| compound | symmetry | case | method | remark | atomic volume [Å3/atom] | lab value |
|---|---|---|---|---|---|---|
| Ta₅Nb₃Pt₄ | I4mm, #107 | - | r²SCAN+SOC | - | 17 | - |
| TiN | - | (111) biaxial strain, ε = -1.2% | HSE | - | 9 | unstrained TiN (Fm-3m): volume = 9.49 Å³/atom (diffraction) |
| Sr₂ZrPbO₆ | P2₁/c, #14 | - | GGA-PBEsol | - | 14 | - |
| Pb₄SnTe₅ | R3̄m, #166 | - | SOGGA | - | 32 | - |
| Mo₂MnVPt₄ | Cmmm, #65 | - | PET-OMat-S (machine-learned potential) | - | 15 | - |
| Sb2Se3 | P-3m1 | - | r²SCAN+D3(BJ) | - | 28 | Sb2Se3 (Pnma): volume = 27.09 Å³/atom (diffraction) |
| CoRu₃ | P4/mmm, #123 | - | HSE | - | 12 | - |
| Cd₂Zn₅S₅Te₂ | R3m, #160 | - | r²SCAN+SOC | - | 24 | - |
| wurtzite BeSe | - | - | vdW-DF3-opt2 | - | 17 | - |
| Sr₂IrRuFe₂Ge₄ | C222, #21 | - | GGA-PBEsol | - | 18 | - |
| NiAl3 | C2/m | - | MEAM (force field) | doubtful: it relaxed to a cell whose proportions differ from the given one's by over 8% | 14 | - |
| H₂InBr₅ | P1, #1 | - | rVV10 | - | 28 | - |
| Sc₃AlN₄ | Pm3̄m, #221 | at 5 GPa | GGA-PBEsol | - | 10 | - |
| In₄HgSeTe₂ | P2/m, #10 | at 4 GPa | PET-MAD-S 1.6 (machine-learned potential) | - | 26 | - |
| BaAg₂SiS₃Se | P1, #1 | - | r²SCAN+SOC | - | 24 | - |
| ScHfCu₄ | P4/mmm, #123 | - | SOGGA | - | 14 | - |
| ZrPdGe | P6̄m2, #187 | - | PET-OMat-S (machine-learned potential) | - | 17 | - |
| LuScB₂O₆ | R3̄, #148 | ε_[0001] = +0.5%, uniaxial | PET-OMat-S (machine-learned potential) | - | 11 | - |
| BeMg₃Se₂Te₂ | Pmm2, #25 | - | r²SCAN+rVV10 | - | 27 | - |
| AlGa₃S₄F₄ | P3m1, #156 | - | r²SCAN+D3(BJ) | - | 19 | - |
| MgPbCdSnTe4 | P2/m | - | r²SCAN | - | 31 | - |
| PbSi7 | P3m1 | - | PET-OMAD-S (machine-learned potential) | - | 22 | - |
| RhCu₂Ga | P4/mmm, #123 | ε_[110] = +1%, uniaxial | GGA-PBEsol | - | 13 | - |
| Be2AuGaSe4 | I-42m | - | GGA-PBEsol | - | 20 | - |